Simulation summary

Ag2HgI4 in P-42m; PET-OMAD-S (machine-learned potential); mean atomic volume: 36.5 Å3/atom; vs measured: volume = 36.41 Å³/atom (diffraction)
tetragonal AgCuIr2 in P4/mmm; PBEsol; ρ × λ (directional average): 5.177 10⁻¹⁶ Ω m²; product of resistivity and electron mean free path in the ab plane: 4.373 10⁻¹⁶ Ω m²; c-axis resistivity scaling figure of merit (ρ_0λ): 8.182 10⁻¹⁶ Ω m²; ν_H: 0.377; polycrystalline longitudinal sound velocity: 4.410 km/s; polycrystalline shear wave velocity: 1.961 km/s
monoclinic PtSe6SnV in Cm; HSE06+D3(BJ); calculated band-gap energy: 0.00 eV
orthorhombic LiMgO3Tl in Imm2; HSE06; calculated minimum vertical band gap: 2.715 eV
orthorhombic In3N5Sc2 in Imm2; PET-OMat-S (machine-learned potential) (remark: without LO-TO splitting); highest optical phonon frequency at Γ: 598 cm⁻¹
trigonal As2CrHf in P-3m1, ε_biax = -1% in the (0001) plane; HSE06; mean atomic volume: 18.4 Å3/atom
trigonal AlCNSi in P3m1, under biaxial strain of +2.4% in the (0001) plane, other dimensions fixed; r2SCAN; mean distance to the closest neighbouring atom: 1.869 Å; shortest C nearest-neighbour distance: 1.909 Å; longest C bond length in the first coordination shell: 2.023 Å
tetragonal Al3In2P5 in I-4m2; PBE0; calculated minimum vertical band gap: 2.816 eV; Voigt–Reuss–Hill shear modulus: 44.06 GPa; modulus of elasticity (Hill average): 112.3 GPa; second-order elastic constant C11: 150.7 GPa; second-order elastic constant C12: 35.62 GPa; second-order elastic constant C13: 62.79 GPa
monoclinic BaMg2P4Sr3 in Cm; PET-OMAD-S (machine-learned potential); K_0: 42 GPa
Al2Ge2O7 in C2/m; PBEsol; K_0: 170 GPa
hexagonal Al2P2Sr in P63/mmc; PBEsol; second-order elastic constant C44: 41.47 GPa; ν_H: 0.229; polycrystalline longitudinal sound velocity: 6.509 km/s; polycrystalline shear wave velocity: 3.858 km/s; Debye temperature (elastic): 451.4 K
FeMg2 in Cmcm; LDA; net magnetization: 0.75 Bohr magnetons per atom